Computed values

hexagonal intermetallic Co₂AgAl (P6̄m2), zinc substitutional on silver, 1 in every 9 substituted
functional: DFT (PBEsol)
electronic DOS in a window of about ±0.4 eV centered on the Fermi energy: 1.142 states/eV per atom

tetragonal intermetallic Ba₂Ag (I4/mmm), (100) surface, d_slab = 12.2 Å
functional: N12
electronic DOS in a window of about ±0.2 eV centered on the Fermi energy: 1.019 states/eV per atom

tetragonal Zr₂MoGe₂ (zirconium molybdenum germanide) (P4/mbm), (100) surface, d_slab = 13.6 Å
functional: HSE06 hybrid DFT
electronic DOS in a window of about ±0.2 eV centered on the Fermi energy: 0.515 states/eV per atom

cubic Ti₃Si (titanium silicide) (Pm3̄n), niobium substitutional on titanium, 1 in every 24 substituted
functional: DFT (PBEsol)
electronic DOS in a window of about ±0.4 eV centered on the Fermi energy: 1.386 states/eV per atom

hexagonal titanium diboride, bismuth substitutional on titanium, 1 in every 8 substituted
functional: r2SCAN meta-GGA
electronic DOS in a window of about ±0.4 eV centered on the Fermi energy: 0.217 states/eV per atom

Hf6CoPd2 (Amm2), (010) surface, 20.6 Å film
functional: r2SCAN meta-GGA
surface energy γ: 1.57 J/m²

orthorhombic Nb₃Co₂RuSi₃ (niobium cobalt ruthenium silicide) (Amm2)
functional: optB88-vdW
remark: doubtful: it includes the strain energy of another functional's geometry
enthalpy of formation: -0.55 eV/atom

In2Ga2STe5 (Cm), (010) surface, 8.3 Å film
functional: r2SCAN meta-GGA
conduction band minimum below the vacuum level: 3.99 eV

cubic CmAs (Fm3̄m), (001) surface, d_slab = 5.8 Å
functional: HISS
remark: doubtful: it includes the strain energy of another functional's geometry
surface energy γ: 0.65 J/m²

intermetallic YZnGa₃, (100)-oriented slab, ~8 Å thick
functional: HSEsol
calculated energy band gap: 0.00 eV

L12 titanium trialuminide (Pm3̄m), palladium substitutional on titanium, 1 in every 8 substituted
functional: HSE06 hybrid DFT
electronic DOS in a window of about ±0.4 eV centered on the Fermi energy: 0.357 states/eV per atom

Ba3CaAu2O4Cl2 (Pm)
functional: DFT (PBEsol)
εs: 9.8

monoclinic Sr₅CaO₆ (strontium calcium oxide) (C2/m), (010) surface, d_slab = 10.8 Å
functional: HSE06 hybrid DFT
calculated energy band gap: 2.87 eV

orthorhombic intermetallic NbRh (Pmma), hafnium substitutional on niobium (site 2 of 2), 1 in every 12 substituted
functional: SCAN+rVV10
electronic DOS in a window of about ±0.4 eV centered on the Fermi energy: 0.832 states/eV per atom

cubic Y₄Ir₇Ge₆ (yttrium iridium germanide) (Im3̄m)
functional: r²SCAN+SOC
remark: doubtful: it includes the strain energy of another functional's geometry
enthalpy of formation: -0.93 eV/atom

monoclinic MgSnPb₃Se₅ (magnesium tin lead selenide) (Cm)
functional: DFT (PBEsol)
ΔH_mix relative to MgPb₄Se₅ (C2/m) and MgSn₄Se₅ (C2/m): 0.160 meV atom⁻¹

rhombohedral ordered Cd₀.₅Hg₀.₅Se₀.₅Te₀.₅ (R3m), (112̄0) surface, d_slab = 8.9 Å
functional: HSEsol
ionization potential: 5.82 eV

tetragonal intermetallic NbPd₂Al (P4/mmm), neutral niobium on the palladium site, 32-atom supercell, referenced to the pure elements
functional: DFT (PBEsol)
formation energy: 1.59 eV

BaMo₃Te₃ (barium molybdenum telluride), (0001)-oriented slab, about 11 Å thick, with strontium in place of the outermost barium
functional: r2SCAN meta-GGA
work function: 3.39 eV

tetragonal intermetallic FePt₂Zn (P4/mmm), (110) surface, d_slab = 7.8 Å
functional: SevenNet-0 (machine-learned potential)
surface energy γ: 1.02 J/m²

InNbO4 (P2/c)
functional: r²SCAN+SOC
cell volume per atom: 12.1 Å³ per atom
experimental value: volume = 11.96 Å³/atom (diffraction)

VSe₅ (vanadium selenide), atomically thin sheet
functional: HSE06 hybrid DFT
remark: doubtful: this k-mesh is coarse for a metal
work function: 4.44 eV

orthorhombic ordered AlP₀.₂As₀.₈ (Imm2)
functional: DFT (PBEsol)
bulk modulus B: 75 GPa

CaIrP (I41md), (100) surface, 8.3 Å film
functional: HSE06 hybrid DFT
electronic DOS in a window of about ±0.2 eV centered on the Fermi energy: 0.377 states/eV per atom

tetragonal Ca₃ZnTa₄N₄O₈ (P4̄2m)
functional: r2SCAN meta-GGA
remark: doubtful: the cell and its end members may not have kept one structure
ΔH_mix relative to CaTaNO₂ (I4/mcm) and ZnTaNO₂ (I4/mcm): 3.569 meV atom⁻¹

tetragonal intermetallic Nb₄W₅ (I4/mmm), (100) surface, d_slab = 9.6 Å
functional: r2SCAN meta-GGA
mean nearest-neighbour distance: 2.687 angstrom
film thickness measured between the outermost atomic centers: 7.930 angstrom
minimum nearest-neighbour distance: 2.526 angstrom

Sn6Ge7Si3 (Pm), neutral Si interstitial, 32-atom cell, from the pure elements
functional: SCAN
remark: doubtful: it includes the strain energy of another functional's geometry
formation energy: 2.16 eV

Zr6C5O (C2/m)
functional: r2SCAN meta-GGA
electronic DOS in a window of about ±0.4 eV centered on the Fermi energy: 0.207 states/eV per atom

orthorhombic intermetallic CrAl (Pnma)
functional: r2SCAN meta-GGA
remark: doubtful: the cell isn't fully relaxed
calculated energy gap between occupied and unoccupied states: 0.044 eV

monoclinic titanium trisulfide (P2₁/m), yttrium substitutional on titanium, 1 in every 8 substituted
functional: vdW-DF2
remark: doubtful: it includes the strain energy of another functional's geometry
ΔE_sub: -0.85 eV

rhombohedral intermetallic ScPt₂Zn₂Ga₂ (R3̄m), neutral zinc on the scandium site, 28-atom supercell, referenced to the pure elements
functional: r2SCAN meta-GGA
formation energy: 2.29 eV

monoclinic intermetallic ScIrGa₂ (P2₁/m), (001) surface, d_slab = 4.8 Å
functional: DFT (PBEsol)
work function: 4.08 eV